ZrTi₂CuGa₂ (I4/mmm) by r2SCAN+D3(BJ)-ATM => volume 15.8 Å³/atom
WAg₂Ni (Pmmm) by DFT (LDA) => volume 14.4 Å³/atom
NiAu₈ (I4/mmm) by hybrid DFT (HSE06) => volume 16.8 Å³/atom
KCuS (Cmcm) by hybrid DFT (HSE06) => volume 22.0 Å³/atom
α-cristobalite silica by non-SCC DFTB (tight binding) => volume 13.5 Å³/atom [observed: volume 14.27 Å³/atom (diffraction)]
Pd₂CuZn₆ (P-62m) by DFT (r2SCAN) => volume 13.8 Å³/atom
MgY3N (Pm-3m) by DFT (LDA) => volume 21.8 Å³/atom
Bi2O2Se (I4/mmm) by rMS-RPBEl => volume 18.9 Å³/atom [observed: volume 18.49 Å³/atom (diffraction)]
2H-tantalum disulfide, -1.5% uniaxial strain along [1-100] by rVV10 => volume 19.7 Å³/atom [observed: unstrained TaS2 (P63/mmc): volume 19.18 Å³/atom (diffraction)]
In₃GaAl₂N₆ (P3m1) by hybrid DFT (HSE06) => volume 13.0 Å³/atom
Pb3S2Se (I4/mmm) by MACE-MPA-0 (machine-learned potential) => volume 28.3 Å³/atom
AuMg₃Zn₂ (Amm2) by DFT (r2SCAN) => volume 17.2 Å³/atom
MgCd₃SeTe₂S (Pm) by DFT (PBEsol) => volume 29.8 Å³/atom
SrMg₄Sc (F-43m), +2.4% uniaxial strain along [110] by AM05 => volume 26.8 Å³/atom
GaAs (P42/mnm) by r2SCAN-L => volume 24.3 Å³/atom [observed: GaAs (F-43m): volume 22.59 Å³/atom (diffraction)]
Mg₃ZnO₄ (P4/nmm) by DFT (r2SCAN) => volume 9.4 Å³/atom